According to SevenNet-l3i5 (machine-learned potential), TiMoIr2Co4 [No. 65] has an energy of formation of -0.26 eV per atom.
At the vdW-DF-cx level, C6H8O4 [No. 1] (ε_biax = +1.2% in the (010) plane) shows a calculated smallest direct gap of 3.323 eV.
According to GGA-PBEsol, Co5Al [P4/mmm] has a transverse speed of sound in a polycrystal of 3.340 km/s and an elastic Debye temperature of 503.4 K.
According to HSE06+D3(BJ), C8H7PO2 [P21] has a calculated band gap of 3.51 eV.
According to r²SCAN, Gd3S2F4 [No. 139] has a spin polarisation near the Fermi level of -91.94 % and a largest spin moment on one atom of 6.690 μB.
At the GFN1-xTB (tight binding) level, InAl3P4 [Amm2] (+2% biaxial strain in the (100) plane) shows a volume of 23.3 Å³ per atom.
At the GGA-PBEsol level, rocksaline MgWN2 (remark: without LO-TO splitting) shows a top optical phonon of 791 cm⁻¹.
According to HSE, ordered ScTa0.5Nb0.5O4 [No. 30] has a calculated band gap of 4.51 eV.
At the PET-MAD-S 1.6+D3(BJ) (machine-learned potential) level, C18H10Cl2O2S2 [No. 2] (-3.6% strain applied along the [100] axis) (remark: without LO-TO splitting) shows a top optical phonon of 3201 cm⁻¹.
At the GGA-PBEsol level, Fe2Sn [No. 164] (NSP calculation) shows a volume of 13.1 Å³ per atom. Experimentally, Fe2Sn (P63/mmc) has a volume of 13.45 Å³/atom (diffraction).
At the PET-OMat-S (machine-learned potential) level, Mg4Pt2Ag [R-3m] shows an energy of formation of -0.62 eV per atom.
According to rVV10, Fe4IrCoGe2 [No. 115] (remark: doubtful: it includes the strain energy of another functional's geometry) has an energy of formation of -0.03 eV per atom.
According to r²SCAN, MgHg2Se3 [No. 9] has a hole mass (harmonic mean over directions) of 0.186 m_e, a shear modulus (Hill average) of 14.92 GPa, a Young's modulus (Hill average) of 40.70 GPa, a Poisson's ratio (Hill average) of 0.364 and a longitudinal speed of sound in a polycrystal of 3.285 km/s.
At the DFT-LDA level, Ba6Bi3O2 [I4/mmm] shows a volume of 34.4 Å³ per atom.
According to GGA-PBEsol, CaMgPH [No. 166] has a mean electron mass of 0.49 electron masses.
According to PET-OMat-S (machine-learned potential), PdCu2Li2 [No. 166] (fixed PdCu2Zn2 cell) has a bulk modulus of 52 GPa.
At the r²SCAN level, Mn2AgSnSe4 [No. 121] (remark: doubtful: the cells may be in different spin or electronic states, so their differences needn't come from the stated change) shows a spin polarisation near the Fermi level of -0.33 %.
At the rSCAN level, Zr5Sb4 [No. 193] (ε_biax = -3% in the (11-20) plane) shows a density of states within about 0.4 eV of the Fermi level of 0.549 states/eV per atom.
At the N12-SX level, Hf3ZrSe3Te5 [P3m1] (at 4 GPa) shows a density of states within about 0.4 eV of the Fermi level of 0.162 states/eV per atom.
According to GGA-PBEsol, Fe4Ni2ZnGa [No. 115] has a density of 8.755 g/cm³, a mean distance to the nearest neighbour of 2.446 Å, a lattice constant a of 3.993 Å, a lattice constant c of 5.660 Å and a mean distance from the Zn site to its 14 nearest neighbours of 2.610 Å.
According to HSE06+D3, ordered Hf0.5Ti0.5S1.5Se0.5 [No. 8] (strained +5.4% in shear between [001] and [010]) has a calculated smallest direct gap of 0.917 eV, an energy relative to the unstrained cell of 11.53 meV/atom and a shear stress of 3.103 GPa.
At the DFT-LDA level, LaNiO2 [P4/mmm] (+2.4% uniaxial strain along [001], other dimensions held) shows a net moment of 0.03 μB per atom.
At the N12 level, Ta11W [No. 65] shows a volume of 17.5 Å³ per atom.
According to GGA-PBEsol, Ru8GaGe2 [No. 71] has a bulk modulus of 264 GPa.